First-principles data

Compound & Symmetry & Case & Theory & Remark & Result & experiment \\
\hline
Sr$_2$Au$_2$NiO$_2$Se$_2$ & I4/mmm & - & MS-PBEl & - & electronic DOS in a window of about ±0.2 eV centered on the Fermi energy 0.211 states/eV per atom; degree of spin polarisation around E$_F$ -65.54 % & - \\
B1 yttrium nitride & - & [001]–[110] shear strain: +1.2% & r²SCAN+rVV10 & - & E$_{strained}$ − E$_{unstrained}$ 0.862 meV/atom; shear stress component 1.579 GPa & - \\
BaZnInSn & R3m & - & TM & - & electronic DOS in a window of about ±0.2 eV centered on the Fermi energy 0.476 states/eV per atom; mean magnitude of the group velocity on the Fermi surface 5.253 10⁵ m/s & - \\
Bi$_2$GeTe$_4$ & C2/m & - & MACE-MPA-0 (machine-learned potential) & without LO-TO splitting & top zone-centre optical mode 143 cm-1 & Bi2GeTe4 (R-3m): highest zone-centre phonon 159.8 cm⁻¹ (single crystal, 4 K, Raman scattering) \\
Sr$_3$Mg$_2$Cu$_2$As$_4$ & P$\bar{3}$m1 & - & HSE06 & - & volume per atom 23.6 Å³/atom & - \\
Cu2In & Fd-3m & - & SCAN & doubtful: it includes the strain energy of another functional's geometry & formation energy per atom -0.04 eV/atom & Cu2In (η, P63/mmc): formation enthalpy -24 kJ/mol \\
Nb3S5Te & Cm & - & LDA & doubtful: it includes the strain energy of another functional's geometry & formation energy per atom -1.16 eV/atom & - \\
ZrSi$_4$C$_5$ & P3m1 & - & r2SCAN & doubtful & average high-frequency dielectric constant 9.382; static refractive index n(0) averaged over directions 3.063 & - \\
wurtzite ZnO & P63mc & +1% uniaxial strain along [1-100], other dimensions held & r²SCAN+D3(BJ) & - & E$_{strained}$ − E$_{unstrained}$ 0.769 meV/atom; tension-positive uniaxial stress 2.103 GPa & - \\
CuAl$_3$ & P4/nmm & - & rev-vdW-DF2 & - & electronic DOS in a window of about ±0.2 eV centered on the Fermi energy 0.337 states/eV per atom & - \\
Ba$_2$Zn$_2$PSbF$_2$ & P4mm & - & HSE06 & - & formation energy per atom -1.97 eV/atom & - \\
ZrSe & P-6m2 & on the lattice of ZrTe & r²SCAN+SOC & - & computed band-gap energy 0.00 eV & - \\